Computed values

Ca2AuBi (P21/m)
functional: PBE
formation energy: -0.85 eV per atom

TlBr (thallium(I) bromide) (R3̄)
functional: r²SCAN+rVV10
formation energy: -0.91 eV per atom
measured: TlBr (Pm-3m): formation enthalpy -41.27 kcal/mol (298 K)

MnCoS₂ (Pmc2₁)
functional: r²SCAN+rVV10
lead of parallel spins over the best other order: -230 meV per magnetic atom

NbNaN₂ (R3̄m)
functional: r2SCAN
bulk modulus: 143 GPa

HfBaN₂ (P4/nmm)
functional: HSE06
calculated least direct gap: 2.31 eV
measured: smallest direct gap 2.18 eV (298 K, diffuse reflectance)

ThMnNi4 (F-43m)
functional: r2SCAN
bulk modulus: 149 GPa

K₂TiO₃ (potassium metatitanate) (Cmc2₁)
functional: r2SCAN
formation energy: -2.62 eV per atom
measured: K2TiO3 (Cmcm): formation enthalpy -2.781 eV/atom

Nb₂AlCaO₆ (Imm2)
functional: r2SCAN
volume: 11.5 Å³ per atom

AlKSiS₄ (I222)
functional: HSE06
calculated least direct gap: 4.68 eV

Ga₂Ca₂O₅ (Ima2)
functional: r2SCAN
net magnetic moment: 0.00 μB per atom

TlLuSe2 (R-3m)
functional: HSE06+D3
calculated band gap: 1.41 eV

Ti3SnB4 (R-3m)
functional: r2SCAN
net magnetic moment: 0.00 μB per atom

LuN₂O₄Cl (Pmc2₁), spin-unpolarized
functional: r2SCAN
volume: 17.6 Å³ per atom

CuSi₄P₃ (Pmm2)
functional: r2SCAN
density: 3.02 g/cm³
cohesive energy: 4.28 eV/atom
states at Fermi level: 0.059 per eV per atom

Bi₄AuCu₂La₃ (I4̄2d)
functional: PBE
formation energy: -0.72 eV per atom

Hg2S2O6 (R-3)
functional: r2SCAN
density: 4.88 g/cm³
energy above competing phases: 65 meV/atom
cohesive energy: 3.37 eV/atom